First-principles data

DFT (r2SCAN) gives an Al2 Co2 Si1(103) slab (space group No. 116) (spin polarization neglected) a surface energy of 1.91 J/m².
r2SCAN+DMFT at 600 K with a fixed double counting predicts that Mg7 S24 Sc5 Ti6 (space group No. 164) (double counting: fixed, bands: r2scan, kelvin: 600) has a magnetic ions' share of the states at the poorer edge of the gap by DMFT, taken as 0 if there is no gap or a wide band sets it of 0.00 %.
r2SCAN+rVV10 gives C1 O5 Zn3 (space group No. 5) (spin polarization neglected) a formation energy of -1.54 eV per atom.
DFT (r2SCAN) predicts that Fe1 Ni1 Si1 (space group No. 62) has a density of 7.10 g/cm³, an energy above competing phases of 113 meV/atom, a cohesive energy of 4.94 eV/atom and a states at Fermi level of 0.49 per eV per atom.
r2SCAN+DMFT at 600 K with a fixed double counting gives Co1 Fe1 Pd3 Sn4 Ti4 (space group No. 105) (double counting: fixed, bands: r2scan, kelvin: 600) a magnetic ions' share of the states at the poorer edge of the gap by DMFT, taken as 0 if there is no gap or a wide band sets it of 0.00 %.
r2SCAN+rVV10 gives FeBi3 (space group Pnma) a density of 10.42 g/cm³, an energy above competing phases of 167 meV/atom, a cohesive energy of 2.97 eV/atom and a states at Fermi level of 0.49 per eV per atom.
r2SCAN+rVV10 predicts that Bi1 Ge1 O7 Ru1 (space group No. 1) has a volume of 12.9 Å³ per atom.
DFT (PBEsol) predicts that Al4 Cu1 Mn1 Ti2 (space group No. 123) has a shear modulus of 72 GPa and a Young's modulus of 179 GPa.
r2SCAN+rVV10 predicts that BiIrO3 (space group Cmcm) has a formation energy of -1.04 eV per atom.
DFT (r2SCAN) predicts that N3 Nb1 Sn1 Sr1 (space group No. 14) has a volume of 16.4 Å³ per atom.
r2SCAN+rVV10 predicts that Be1 Li1 O4 Sb1 (space group No. 62) has a density of 5.11 g/cm³, an energy above competing phases of 20 meV/atom and a cohesive energy of 5.02 eV/atom.
DFT (r2SCAN) gives Li2 Mo1 Te3 (space group No. 12) a formation energy of -0.55 eV per atom.
DFT (r2SCAN) gives B3 Co1 Nb2 Re1 (space group No. 63) a density of 10.34 g/cm³, a cohesive energy of 6.84 eV/atom and a states at Fermi level of 0.427 per eV per atom.
DD-r2SCANH with spin-orbit coupling predicts that SrO (space group Pm-3m) has an excess of the least direct gap over the band gap by DD-r2SCANH of 0.03 eV.
DFT (r2SCAN) gives Mg2 Mo1 O4 (space group No. 227) a bulk modulus of 163 GPa.
r2SCAN+rVV10 gives Ni1 S5 Sb2 Zn1 (space group No. 8) a formation energy of -0.39 eV per atom.
r2SCAN+rVV10 gives Ir1 Sb1 Sc1 Te5 (space group No. 12) a density of 7.20 g/cm³, an energy above competing phases of 107 meV/atom, a cohesive energy of 3.92 eV/atom and a states at Fermi level of 0.19 per eV per atom.
DFT (r2SCAN) predicts that Mg1 Ta1 (space group No. 129) has a formation energy of 0.04 eV per atom.
DFT (r2SCAN) predicts that Ba6 Hf3 Mo1 O18 Ta1 Tc1 (space group No. 99) has a formation energy of -3.23 eV per atom.
r2SCAN+rVV10 predicts that MnZrSe3 (space group Fddd) has a magnetic moment of 0.00 μB per atom.
DFT (r2SCAN) predicts that Fe3 Mo1 Y2 (space group No. 166) has a volume of 17.4 Å³ per atom.
DFT (r2SCAN) gives Fe8 Nb3 Sc1 (space group No. 164) a magnetic moment of 1.38 μB per atom.
DFT (r2SCAN) predicts that luzonite Cu3AsS4 has a volume of 18.1 Å³ per atom. As measured, Cu3AsS4 (Pmn21) has a volume of 18.37 Å³/atom (diffraction).
DFT (r2SCAN) predicts that MgRu (space group C2) has a largest atomic moment of 0.87 μB, a magnetisation of 0.00 T, a size of the spin polarisation at Fermi level of 0.00 % and a lead of parallel spins over the best other order of -13 meV per magnetic atom.